Simulation summary

[r2SCAN] Ti5WAl2 [I4/mmm]: mean atomic volume = 16.4 A^3/atom
[r²SCAN+rVV10] triclinic SnSeCl [P-1]: mean atomic volume = 31.5 A^3/atom
[r2SCAN] orthorhombic La4IrGa3 [Pmm2]: mean atomic volume = 26.8 A^3/atom
[r2SCAN] CsRbC2 [Pnma]: mean atomic volume = 29.4 A^3/atom
[r²SCAN+rVV10] triclinic C18H12Br2F4N2 [P-1]: mean atomic volume = 11.3 A^3/atom; vs lab value: volume = 11.83 Å³/atom (100 K, diffraction)
[r²SCAN+U] monoclinic CuRhTeO6 [C2/c]: mean atomic volume = 11.1 A^3/atom
[r²SCAN+rVV10] Fr6BaCl8 [Fm-3m]: mean atomic volume = 46.6 A^3/atom
[r2SCAN] NiIr4 [R-3m]: mean atomic volume = 13.6 A^3/atom
[r²SCAN+rVV10] H2SeO3 [P212121]: mean atomic volume = 10.9 A^3/atom
[r2SCAN] Zr2MnFe [P4/mmm]: mean atomic volume = 17.7 A^3/atom
[r²SCAN+rVV10] CsAuTiSe3 [C2/m]: mean atomic volume = 31.1 A^3/atom
[r2SCAN] orthorhombic Ba2Ni2CuN2 [Cmce]: mean atomic volume = 19.7 A^3/atom